Computed values

Q: What does r2SCAN+rVV10 give for GaS (space group R-3m)?
A: The modulus of rigidity is 23 GPa and the Young's modulus E is 57 GPa.

Q: What does r²SCAN give for Se4 Tl1 Y1 (space group P4/nbm)?
A: The density ρ is 6.22 g/cm^3, the energy relative to competing phases is 20 meV per atom and the cohesive energy per atom is 3.78 eV per atom.

Q: What does r2SCAN, of the electrons alone, at long wavelengths give for Ag1 Al1 Cd1 Te3 (space group I-42d)?
A: The optical birefringence is 0.023 and the refractive index is 2.751.

Task: estimate the r²SCAN result for Ba2Ge3 (space group Cmcm).
Answer: current spin polarisation (positive for majority spin) 0.00 %, lowest plasma frequency ωp along any direction 1.23 eV, largest principal plasma frequency 4.76 eV, ρλ 24.2 10⁻¹⁶ Ω m², best-axis ρλ product 11.1 10⁻¹⁶ Ω m² and resistivity–mean free path product along the least favorable axis 145.4 10⁻¹⁶ Ω m²

Q: What does r²SCAN give for Cu4 Te4 Zr1 (space group P-43m)?
A: The density ρ is 6.33 g/cm^3, the energy relative to competing phases is 58 meV per atom and the cohesive energy per atom is 3.74 eV per atom.

Q: What does Boltzmann equation in r2SCAN give for AgHg2AlTe4 (space group I-4) (temperature: 300, grain: 20)?
A: The r2SCAN BTE lattice thermal conductivity at 300 K, averaged over x, y and z is 0.72 W/m·K, the r2SCAN BTE phonon thermal conductivity κph in the direction of poorest heat conduction at 300 K is 0.70 W/m·K, the κL,max/κL,min at 300 K (r2SCAN, BTE) is 1.05, the mean relative phonon linewidth at 300 K (BTE, r2SCAN) is 6.21 %, the fractional contribution of intermode tunnelling to κph at T = 300 K from the phonon Boltzmann equation in r2SCAN is 11.30 % and the average lattice thermal conductivity at 300 K for a grain size of 20 nm (r2SCAN) is 0.314 W/m·K.

Q: What does r²SCAN give for Ni2 Pr1 Sn2 (space group I4/mmm)?
A: The density ρ is 8.07 g/cm^3, the energy relative to competing phases is 45 meV per atom and the density of states at the Fermi level is 0.68 per eV per atom.

Task: estimate the HSE06 result for GeSe (germanium monoselenide) (space group Cmcm).
Answer: calculated smallest direct band-gap energy Eg,dir 1.13 eV
Measurements on GeSe (orthorhombic layered, Pnma) find a smallest direct gap of 1.21 eV (300 K, photoreflectance).

Q: What does r²SCAN give for Ti2CuSi4 (space group Cmcm)?
A: The magnetization M is 0.0 Bohr magnetons per atom.

Task: estimate the r2SCAN+rVV10 result for ordered MgTe0.75S0.25 (space group Pmm2).
Answer: εs 7

Task: estimate the r²SCAN result for V2AlB6 (space group P6/mmm).
Answer: V/N 8 A^3/atom

Q: What does AMSET without the carriers' screening of phonons (r2SCAN's bands fitted to HSE06's, with spin-orbit coupling) give for HgZn4Se5 (space group R3m)?
A: The AMSET-calculated hole mobility μh at 600 K is 12 cm²/(V s), the AMSET power factor S²σ at optimal hole doping at 600 K is 2.7 μW/(cm K²), the p-type Seebeck coefficient S (10¹⁹ cm⁻³, 600 K, AMSET) is 310 uV/K, the p-type zT_max at 600 K for an assumed κ_lat is 0.12, the AMSET hole mobility along the second-best axis at 600 K is 18 cm²/(V s) and the hole POP scattering rate at 600 K (undoped crystal) is 183.8 per ps.